DFT results

ordered Ge0.9Si0.1 (R3m, No. 160) / LDA / calculated band gap 0.19 eV
Zn3S2Se (P3m1, No. 156) / SevenNet-0 (machine-learned potential) / lowest optical phonon at the zone centre (negative if imaginary) 59.92 cm⁻¹
zirconium molybdenum silicide (ZrMoSi4) (P2, No. 3) / PBEsol / density of states within about 0.4 eV of the Fermi level 0.295 states/eV per atom
ZrSiC2 (R3m, No. 160) / optB88-vdW / hole mass (harmonic mean over directions) 0.700 m_e
ordered AlP0.5As0.5 (P-4m2, No. 115) / r2SCAN / energy relative to the P3m1 structure -1.68 meV/atom
WMoS2Se2 (Pm), +4.5% uniaxial strain along [100], other dimensions held / PBE0 / calculated band gap 1.87 eV; vs lab value: WMoS2Se2 (alloy, P63/mmc): optical gap 1.74 eV (nanostructure, UV-Vis absorbance)
γ-Si3N4 (Fd-3m) / PBEsol / energy relative to the P31c structure 76.38 meV/atom
calcium manganese nickel arsenide (Ca2Mn3Ni9As7) (P-6, No. 174) / PBE / largest spin moment on one atom 3.170 μB
lead tin telluride (PbSnTe2) (Pmm2, No. 25) / PBEsol / calculated smallest direct gap 0.150 eV
magnesium tin zinc oxide (MgSnZn2O4) (C2/m, No. 12) / SevenNet-l3i5 (machine-learned potential) (remark: without LO-TO splitting) / highest zone-center phonon frequency 453 cm-1
L10 TiGa (P4/mmm) / optB88-vdW / volume 15.8 Å³/atom
cadmium lead telluride (Cd3PbTe4) (Amm2, No. 38) / PBEsol (remark: without LO-TO splitting) / highest zone-center phonon frequency 143 cm-1